Calculated properties

GeSe (R-3m), isolated sheet, 1L
functional: MVS
remark: doubtful
IP: 6.29 eV
experiment: GeSe (orthorhombic (GeS-type, Pnma)): ionisation energy 5.47 eV (photoemission)

CsPb$_{2}$F$_{5}$ (I4/mmm), (100) surface, 11.8 Å slab
functional: LDA
remark: doubtful: the cell's symmetry or starting geometry may have kept it from a lower structure
IP: 5.13 eV

AgAuCl4, neutral Cl-on-Au antisite in a sheet, 36-atom cell
functional: HISS
IP: 8.41 eV

α-Li$_{2}$O, (311) surface, 13.8 Å slab
functional: r²SCAN
IP: 4.33 eV

SrCaSn (F-43m), (110) surface, 13.6 Å slab
functional: HSEsol
IP: 3.49 eV

Y2NiZnO6 (R-3), (11-20) surface, 8.1 Å film
functional: HISS
IP: 7.92 eV

Rb$_{4}$Hg$_{2}$O (C2/m), (010) surface, 8.5 Å slab
functional: LDA
remark: doubtful: the cells may differ in a second way, such as a distortion that only some of them made, so their differences needn't come from the stated change
IP: 2.09 eV

Li$_{5}$NBr$_{2}$ (Immm), (010) surface, 9.0 Å slab
functional: GGA-PBEsol
IP: 2.97 eV

Pb$_{4}$Cd$_{2}$S$_{3}$Se$_{3}$ (C2/m), (010) surface, 12.4 Å slab
functional: r²SCAN
IP: 4.78 eV

FePb2C6N6 (P-3), sheet, 2 layers
functional: HSE
IP: 5.21 eV

LaAs$_{2}$ (P2$_{1}$/c), (001) surface, 10.2 Å slab
functional: HSE
IP: 3.79 eV

InSnTe (R-3m), isolated sheet, 1L
functional: r²SCAN+D3(BJ)
IP: 4.89 eV

Hf$_{3}$ZrS$_{8}$, Se replacing S (next to 2 Hf and 1 Zr) in a sheet, 1-in-24 replacement
functional: GGA-PBEsol
IP: 6.27 eV

TeO$_{2}$ (Fdd2), (100) surface, 9.7 Å slab
functional: r²SCAN
IP: 6.56 eV

AgGeSiP$_{3}$ (Cm), (010) surface, 7.5 Å slab
functional: PBEsol+D3(BJ)
IP: 5.28 eV

CuC$_{3}$NH$_{4}$I, neutral N monovacancy in a sheet, 40-atom supercell
functional: HSE
remark: doubtful
IP: 5.27 eV

TlPS$_{3}$ (Immm), (110) surface, 5.1 Å slab
functional: GGA-PBEsol
IP: 5.66 eV

VSiSb (P4/nmm), (100) surface, 3.5 Å film
functional: r²SCAN+rVV10
IP: 4.60 eV

ZrS$_{2}$I$_{2}$, As replacing S (site 2 of 2) in a sheet, 1-in-12 replacement
functional: r²SCAN+rVV10
IP: 5.75 eV

Sr$_{2}$BiI, (11-20) slab, ~10 Å thick, indexed on the ordered crystal's axes
functional: TM
IP: 3.65 eV

Sr$_{6}$SeTe$_{5}$ (C2/m), (010) surface, 6.9 Å slab
functional: GGA-PBEsol
IP: 3.90 eV

rutile GeO2 (P42/mnm), (100) surface, 11.1 Å film
functional: GGA-PBEsol
IP: 8.34 eV

Al5As3Sb2 (Imm2), (100) surface, 8.3 Å film
functional: SCAN
IP: 5.40 eV

SrLaAsS (R3m), (11-20) surface, 6.5 Å film
functional: HSE
IP: 3.75 eV

CdGeTeO$_{6}$ (P312), (11-20) surface, 10.1 Å slab
functional: mBEEF
IP: 7.70 eV

ScAgSe$_{2}$ (P-3m1), (10-10) surface, 13.4 Å slab
functional: r²SCAN
IP: 5.62 eV

HgBiAs (R3m), (11-20) surface, 8.0 Å film
functional: GGA-PBEsol
IP: 4.45 eV

CaCl$_{2}$ (P4$_{2}$/mnm), (101) surface, 13.9 Å slab
functional: mBEEF
IP: 7.82 eV

BaPdTe, (110) slab, about 11 Å thick, orientation given in the ordered crystal's axes, with strontium in place of the outermost barium
functional: r²SCAN
IP: 3.71 eV

InGaNAs (Pmc2$_{1}$), (110) surface, 9.9 Å slab
functional: N12
IP: 4.83 eV

MgHgSe2 (Cm), (010) surface, 8.6 Å film
functional: HSE
IP: 6.40 eV

CoPS3 (C2/m), sheet, 2 layers
functional: r²SCAN+rVV10
IP: 4.99 eV